Calculated properties

HSE06@PBE gives ZrHfSr₂O₆ (space group I4/m, #87) (-0.5% biaxial strain in the (001) plane) a theoretical minimum direct band gap of 5.732 eV.
HSE06 hybrid DFT predicts that tetragonal zirconium oxide sulfide (space group P4/nmm, #129) has a theoretical minimum direct band gap of 1.681 eV.
GW (G₀W₀@PBE) predicts that rock-salt MgS (space group Fm-3m) has a theoretical minimum direct band gap of 5.274 eV.
GGA-PBE gives RuTiO₃ (space group R3c, #161) a theoretical minimum direct band gap of 0.466 eV.
When unstrained CrSi2 (P6222) is measured, the smallest direct gap is 0.67 eV (optical absorption). r2SCAN meta-GGA predicts that hexagonal chromium disilicide (+2.4% uniaxial strain along [0001]) has a theoretical minimum direct band gap of 0.843 eV.
In the lab, unstrained Cs2O (R-3m) shows a smallest direct gap of 2.2 eV (powder, 4.2 K, optical absorption). HSE06@PBE gives anti-CdCl2-type dicesium oxide (-1.2% biaxial strain in the (0001) plane) a theoretical minimum direct band gap of 2.903 eV.
optB88-vdW predicts that MoWS₃Se (space group P3m1, #156) has a theoretical minimum direct band gap of 1.504 eV.
GW (G₀W₀@PBE) gives Ge₅STe₄ (space group Cm, #8) a theoretical minimum direct band gap of 0.872 eV.